- AlIn$_2$N$_3$ (P3m1), -2% (0001) biaxial strain: PBEsol calculated band gap 0.25 eV
- Mg$_2$N$_3$P (Cmc2$_1$), +2% biaxial strain parallel to (100), zero out-of-plane strain: DD-r²SCANH calculated band gap 5.75 eV; vs expt.: unstrained Mg2N3P (Cmc21): band gap 5.3 eV (powder, N K-edge X-ray emission and absorption spectroscopy)
- 4H-silicon carbide: HSE12s calculated band gap 3.16 eV; vs expt.: band gap 3.26 eV (4H, indirect)
- C$_6$Nb$_2$Si$_3$Ta (P3m1): PBEsol+DMFT calculated band gap 0.00 eV
- FeInRh$_2$ (P4/mmm), under 9 GPa: HSE06 calculated band gap 0.00 eV
- ordered Cd$_{0.75}$Mg$_{0.25}$S$_{0.5}$Se$_{0.5}$ (R3m): HSE06 calculated band gap 1.90 eV
- O$_4$ScY (Cm), +1% (010) biaxial strain: r²SCANh calculated band gap 5.05 eV
- ordered In$_{0.6}$Al$_{0.4}$P$_{0.8}$Sb$_{0.2}$ (R3m), +3% (0001) biaxial strain: HSE06 calculated band gap 0.31 eV
- RbN3 (R-3m), on the lattice of KN3: PBEsol+D3(BJ) calculated band gap 4.33 eV
- HfPtSe$_3$Te (P3m1), -0.75% (0001) biaxial strain: r²SCAN+D3(BJ) calculated band gap 0.15 eV
- indium phosphate (Cmmm), strained +5.4% in shear between [010] and [100]: r2SCAN calculated band gap 1.93 eV; vs expt.: unstrained InPO4 (orthorhombic, Cmcm): band gap 4.5 eV
- AgScSi (P$\bar{6}$m2): HSE06 calculated band gap 0.00 eV
- Sn3Se4TeS (Cm): N12-SX calculated band gap 1.07 eV
- Cl$_5$Cs$_2$ISn (I4mm): r2SCAN calculated band gap 2.06 eV
- Mg6RhIn2 (P-62m): r2SCAN calculated band gap 0.00 eV
- ordered CdSnS$_{1.5}$Te$_{0.5}$ (Amm2): LDA calculated band gap 0.00 eV